Calculated properties

Calculations on the rhombohedral Tl2MnSnCl6 (11-20) surface (R-3, #148) (11.1 Å film) with HSE06 hybrid DFT (remark: not the ground state) yield a calculated bandgap energy of 3.71 eV.

Calculations on monoclinic Sn3Si5C4Ge4 (Cm, #8) with r2SCAN meta-GGA yield a formation energy from the elements of 0.28 eV/atom.

With DFT-LDA, we obtain for hexagonal Ti2InN (P6_3/mmc, #194) a N(E) within ~0.4 eV of EF of 0.530 states/eV per atom.

When MgMoO4 (C2/m) is measured, the band gap is 4.97 eV (single crystal, optical absorption edge). Calculations on beta-magnesium molybdate (C2/m, #12) with HLE17 yield a calculated widest gap in the density of states around EF of 3.640 eV and a calculated gap between the highest occupied and lowest unoccupied levels of 3.640 eV.

With OFR2, we obtain for monoclinic Cu2In2SiGeSe8 (C2, #5) an effective mass of electrons of 0.17 m0.

Calculations on the (100) surface of Na2CN2 (C2/m) (7.1 Å film) with SOGGA (remark: doubtful: it includes the strain energy of another functional's geometry) yield a γ_surf of 0.61 J m-2.

With DFT (PBEsol), we obtain for the monoclinic dilanthanum triselenide (110) surface (P2_1/m, #11) (11.3 Å film) a γ_surf of 0.63 J m-2.

Calculations on a neutral aluminum vacancy defect (Vac_Al) in cubic TiFeNiAl (F-43m, #216) (32-atom cell) with r2SCAN+rVV10 yield a N(E) within ~0.4 eV of EF of 0.501 states/eV per atom, a degree of spin polarisation around EF of 36.61 %, a total magnetic moment per cell of 5.009 μB and a largest atomic spin magnetic moment of 1.018 μB.

Calculations on substitutional strontium on the barium site (Sr_Ba) in tetragonal Ba2TiRuO6 (I4/mmm, #139) (1 in 6) with BEEF-vdW yield a N(E) within ~0.4 eV of EF of 0.274 states/eV per atom, a degree of spin polarisation around EF of -66.64 %, a total magnetic moment per cell of 6.001 μB and a largest atomic spin magnetic moment of 1.371 μB.

Calculations on monoclinic CoMnVS4 (Cm, #8) with DFT (PBEsol) yield a calculated bandgap energy of 0.00 eV.

With HSE06 hybrid DFT, we obtain for substitutional tellurium on the bromine site (Te_Br) in tetragonal Rb2PdI2Br4 (I4/mmm, #139) (1 in 16) (remark: doubtful: it includes the strain energy of another functional's geometry) a ΔE_sub of 1.68 eV.

Calculations on the tetragonal VPd7 (100) surface (I4/mmm, #139) (7.7 Å film) with r2SCAN meta-GGA yield a work function Φ of 4.89 eV.

With DFT (PBEsol), we obtain for the trigonal Nb2CuCS2 (11-20) surface (P3m1, #156) (8.3 Å film) a N(E) within ~0.2 eV of EF of 0.405 states/eV per atom.

With SG4, we obtain for substitutional bismuth on the vanadium site (Bi_V) in hexagonal Ta4VN5 (P-6m2, #187) (1 in 4) a N(E) within ~0.4 eV of EF of 0.200 states/eV per atom.

Calculations on a neutral chlorine interstitial (Cl_i) in trigonal KNiIrCl6 (P312, #149) (27-atom cell) with PBEsol+DMFT yield a largest paramagnetic-state d-shell local moment at long times of 1.878 μB and a largest instantaneous d-shell magnetic moment of 1.912 μB.

Calculations on Rb substituting for K in K2TiO3 (Cmcm) (1 in 12) with DFT (PBEsol) yield a calculated widest gap in the density of states around EF of 3.502 eV and a calculated gap between the highest occupied and lowest unoccupied levels of 3.502 eV.

With optPBE-vdW, we obtain for a neutral hafnium vacancy defect (Vac_Hf) (18-fold site) in hexagonal Hf2Co12Si7 (P-6, #174) (42-atom cell) (remark: doubtful: the moment doesn't fit the electron count, so bands are partly filled on this k-mesh) a total magnetic moment per cell of 1.396 μB and a largest atomic spin magnetic moment of 0.171 μB.

Calculations on NiNbGe2 (P4/nmm) with HSE06 hybrid DFT yield a N(E) within ~0.2 eV of EF of 0.290 states/eV per atom, a degree of spin polarisation around EF of -18.13 % and a largest atomic spin magnetic moment of 0.571 μB.

Calculations on the monoclinic Zr3Zn4In2 (010) surface (C2/m, #12) (8.8 Å film) with HSE06 hybrid DFT yield a work function Φ of 4.37 eV.

With r2SCAN meta-GGA, we obtain for substitutional aluminum on the gallium site (Al_Ga) (2-fold site) in tetragonal CoGa5 (I4/mcm, #140) (1 in 20) a N(E) within ~0.4 eV of EF of 0.331 states/eV per atom.

Calculations on orthorhombic CrAlSe3 (Cmc2_1, #36) with rVV10 yield a hole effective mass (harmonic mean over directions) of 0.591 m0, a Voigt–Reuss–Hill shear modulus of 19.51 GPa, a Hill Young's modulus EH of 50.42 GPa, a largest atomic spin magnetic moment of 2.942 μB and a ν_VRH of 0.292.

With r2SCAN meta-GGA, we obtain for the (11-20) surface of Mg4Ir2GeSi (P-6m2) (10.5 Å film) an average nearest-neighbor distance of 2.582 Å, a film thickness measured between the outermost atomic centers of 8.735 Å and a minimum atomic pair distance r_min of 2.276 Å.

Calculations on Rh2Ni3 (R-3m) with HSE06 hybrid DFT yield a N(E) within ~0.2 eV of EF of 0.503 states/eV per atom, a degree of spin polarisation around EF of -43.24 % and a largest atomic spin magnetic moment of 1.232 μB.

Calculations on Sn2Ge6Se3Te5 (Pm) with PET-MAD-S 1.6 (machine-learned potential) yield a formation energy from the elements of -0.13 eV/atom.